We ran r²SCAN on In4Au in #139 and found that its density of states within about 0.4 eV of the Fermi level is 0.397 states/eV per atom.

When orthorhombic nickel monogermanide(100) in #62 (5.3 Å thick film) is calculated with PET-OMat-S (machine-learned potential), the surface energy is 1.52 J/m2.

We ran r²SCAN+D3(BJ) on a sheet of W2S3Te in Pmc21 (1 layer) (remark: doubtful) and found that its hole mass (harmonic mean over directions) is 2.833 m_e.

We ran r²SCAN on a neutral Rb vacancy in CsRbClI in P4mm (32-atom cell) and found that its mean outward shift of the defect site's first shell of neighbours is 0.105 Å and its largest shift of a host atom is 0.753 Å.

We ran GGA-PBEsol on a 2D sheet of ReMoW2SeS7 (remark: doubtful) and found that its density of states within about 0.4 eV of the Fermi level is 0.345 states/eV per atom and its spin polarisation near the Fermi level is 22.22 %.

When trilithium antimonide(111) in #221 (11.8 Å thick film) is calculated with DFT-LDA, the mean distance to the nearest neighbour is 2.847 Å, the distance between the film's outermost nuclei is 9.432 Å and the shortest distance between two atoms is 2.816 Å.

When AlGaSc2N4(110) in #123 (10.8 Å thick film) is calculated with GGA-PBEsol, the electron affinity is 3.38 eV.

We ran SevenNet-l3i5+D3(BJ) (machine-learned potential) on P substituting for O (site 2 of 4) in BaSr2Hf3O9 in P4/mmm (1 in 18) and found that its substitution energy is 6.89 eV.

We ran PET-OMat-S (machine-learned potential) on a neutral missing aluminum atom (v_Al) (next to 11 Al, 2 Cu, 1 Pt and 1 Ru) in Al8Cu2PtRu in #21 (relative to the pure elements, supercell of 36 atoms) and found that its defect formation energy is 1.31 eV.

When an antimony-on-silicon substitution (Sb_Si) in 3C-carborundum in #216 (substitution level 1/27) is calculated with GGA-PBE (remark: doubtful), the net spin moment of the cell is 0.259 μB and the largest spin moment on one atom is 0.001 μB.

We ran r²SCAN on a silicon-on-phosphorus substitution (Si_P) (site 5 of 6) in Ga3In4P6As in #8 (substitution level 1/12) and found that its lattice constant a is 17.82 Å, its lattice constant b is 4.061 Å, its lattice constant c is 9.948 Å, its mean distance from the doped site to its 4 nearest neighbours is 2.488 Å and its change in volume per atom is 0.528 %.

When zinc blende tantalum(IV) carbide(110) (6.7 Å thick film) is calculated with GGA-PBEsol (remark: doubtful: it includes the strain energy of another functional's geometry), the surface energy is 2.52 J/m2. In experiments on TaC (phase not stated), the mean surface energy is 1.29 J/m² (1373 K).

We ran GGA-PBE on a lead-on-silver substitution (Pb_Ag) (next to 4 Br and 2 Cl) in Ag4Br3Cl in #221 (substitution level 1/16) and found that its lattice constant a is 5.850 Å, its mean distance from the doped site to its 6 nearest neighbours is 3.001 Å and its change in volume per atom is 3.375 %.

When a neutral missing yttrium atom (v_Y) in yttrium orthoscandate in #161 (30 atoms/cell) is calculated with GGA-PBEsol, the net spin moment of the cell is 2.999 μB and the largest spin moment on one atom is 0.452 μB.

We ran GGA-PBE on aluminum orthotantalate(001) in #12 (18.5 Å thick film) and found that its ionization energy is 6.82 eV.

When cubic disilver oxide(111) (10.9 Å thick film) is calculated with DFT-LDA, the electron affinity is 5.10 eV.

When a bismuth-on-tin substitution (Bi_Sn) in a sheet of SnSb2Te4 (in-plane biaxial strain ε = +1%, substitution fraction 1/4) is calculated with GGA-PBEsol, the substitution energy is 0.67 eV.

When a neutral missing sulfur atom (v_S) (next to 1 Hf and 2 Ti) in a sheet of TiZrHf2S8 (36 atoms/cell) is calculated with GGA-PBEsol, the work function is 5.24 eV.

When GeSn2S3Se3 in #8 is calculated with r²SCAN, the calculated smallest direct gap is 0.895 eV.

We ran r²SCAN on Ta substituting for Ti (11-fold site) in Ti in P6/mmm (1 in 36) and found that its substitution energy is 0.32 eV.

We ran r²SCAN on SiGe(100) in #51 (d_slab = 9.8 Å, hydrogen termination) and found that its ionization energy is 4.68 eV.

We ran PBEsol+D3 on Ag substituting for Zn in chalcopyrite ZnGeAs2 in I-42d (under +3% of biaxial strain in the (001) plane, 25% Ag) and found that its calculated gap between filled and empty levels is 0.000 eV.

When S substituting for N (next to 3 Mo and 3 Ti) in TiMo3N4 in P-6m2 (6.25% S) is calculated with GGA-PBE, the density of states within about 0.4 eV of the Fermi level is 0.403 states/eV per atom.

When AlGa2In2P4As in #8 is calculated with DFT-LDA (remark: doubtful: it includes the strain energy of another functional's geometry), the energy of mixing from Ga4AlP4As and In4AlP4As in the Cm structure is 10.72 meV/atom.

When a tellurium-on-iodine substitution (Te_I) in cesium dichloroiodate in #166 (substitution level 1/8) is calculated with PBE0 (remark: doubtful), the calculated widest gap near the Fermi level is 1.733 eV.

We ran r²SCAN+D3(BJ) on neutral hydrogen in an interstitial position (H_i) in trigonal elemental selenium (relative to the pure elements, supercell of 27 atoms) and found that its defect formation energy is 1.08 eV.

We ran PBE+D3 on SnSSe in #156 and found that its calculated smallest direct gap is 0.996 eV.

We ran GGA-PBEsol on SnGe2(11-20) in #156 (d_slab = 6.3 Å, hydrogen termination) and found that its calculated band gap is 0.94 eV.

We ran r²SCAN on a neutral Li interstitial in Ga5InAs6 in P3m1 (36-atom cell, from the pure elements) (remark: doubtful) and found that its defect formation energy is 0.25 eV.

When a neutral missing arsenic atom (v_As) in ThCr2Si2-type Zn2BaAs2 (25 atoms/cell) is calculated with r²SCAN (remark: doubtful), the density of states within about 0.4 eV of the Fermi level is 0.159 states/eV per atom.

When a neutral titanium-on-hafnium antisite defect (Ti_Hf) in hafnium titanate in #26 (24 atoms/cell) is calculated with GGA-PBE, the mean outward shift of the defect site's first shell of neighbours is -0.096 Å and the largest shift of a host atom is 0.247 Å.

We ran r²SCAN on thorium monosulphide in #225 and found that its volume is 23.4 Å³/atom. Experiment gives it a volume of 22.80 Å³/atom (diffraction).